PET-OMAD-S (machine-learned potential) run on monoclinic ordered CdTe0.5Se0.5 (Cm) finished: bulk modulus = 45 GPa
PBEsol run on O3-NaO2Rh (R-3m), +2% (0001) biaxial strain finished: bulk modulus = 116 GPa
PBEsol run on cubic LiPt2 (Fd-3m) finished: bulk modulus = 155 GPa
PBEsol run on orthorhombic IIn (Cmcm) finished: bulk modulus = 21 GPa
PBEsol run on cubic Na2Te (Fm-3m), under 6 GPa finished: bulk modulus = 44 GPa
PBEsol run on fcc Tc finished: bulk modulus = 324 GPa; vs experiment: Tc (P63/mmc): bulk modulus = 281 GPa
PET-OMAD-S (machine-learned potential) run on tetragonal In (I4/mmm) (remark: doubtful: it relaxed to a cell whose proportions differ from the given one's by over 8%) finished: bulk modulus = 42 GPa; vs experiment: bulk modulus = 41.6 GPa (tetragonal, single crystal, 298 K, Reuss value from single-crystal elastic constants)
PBEsol run on rock-salt CaTe (Fm-3m) finished: bulk modulus = 41 GPa; vs experiment: bulk modulus = 42 GPa (rock-salt)
PET-OMAD-S (machine-learned potential) run on cubic Al4Os3Ru (Im-3m) finished: bulk modulus = 228 GPa
PET-OMAD-S (machine-learned potential) run on rock-salt CsH (Fm-3m) finished: bulk modulus = 9 GPa; vs experiment: bulk modulus = 8 GPa (NaCl structure)
LDA run on YCdPb (F-43m) finished: bulk modulus = 58 GPa
PBEsol run on rock-salt ClLi finished: bulk modulus = 35 GPa; vs experiment: bulk modulus = 31.9 GPa (isothermal, static compression)
PBEsol run on hexagonal CuIr3 (P-6m2) finished: bulk modulus = 315 GPa
PBEsol run on orthorhombic CuS2 (Pnnm) finished: bulk modulus = 95 GPa; vs experiment: CuS2 (Pa-3): bulk modulus = 98.8 GPa (powder, X-ray diffraction to 7 GPa)
PBE+D3(BJ) run on fluorite-type Cl2Sr finished: bulk modulus = 37 GPa; vs experiment: bulk modulus = 34.3 GPa
PBEsol run on cubic ordered Zr0.75Ti0.25C (Pm-3m) finished: bulk modulus = 238 GPa
PBEsol run on hexagonal CN2Nb2Ta (P-6m2) finished: bulk modulus = 326 GPa
PET-OMAD-S (machine-learned potential) run on B2 MgAg (Pm-3m), at 10 GPa finished: bulk modulus = 114 GPa; vs experiment: MgAg (beta', Pm-3m) at ambient pressure: bulk modulus = 67.6 GPa (single crystal, 150 K, from single-crystal elastic constants)
PBEsol run on K4BeSb2 (R-3m) finished: bulk modulus = 14 GPa
PET-OMat-S (machine-learned potential) run on TiW3Al2C2 (P3m1) finished: bulk modulus = 184 GPa
LDA run on cubic SZn finished: bulk modulus = 87 GPa; vs experiment: bulk modulus = 77 GPa (zincblende, low-temperature limit)
r2SCAN run on MgO finished: bulk modulus = 171 GPa; vs experiment: bulk modulus = 162.2 GPa (periclase, adiabatic, ultrasonic)
r2SCAN run on rhombohedral Si2Sr (R-3m) finished: bulk modulus = 61 GPa; vs experiment: Si2Sr (Si2Sr type, P4332): bulk modulus = 50.3 GPa
r2SCAN run on AlB2-type B2Ti (P6/mmm) finished: bulk modulus = 261 GPa; vs experiment: bulk modulus = 252 GPa (hexagonal, from single-crystal elastic constants)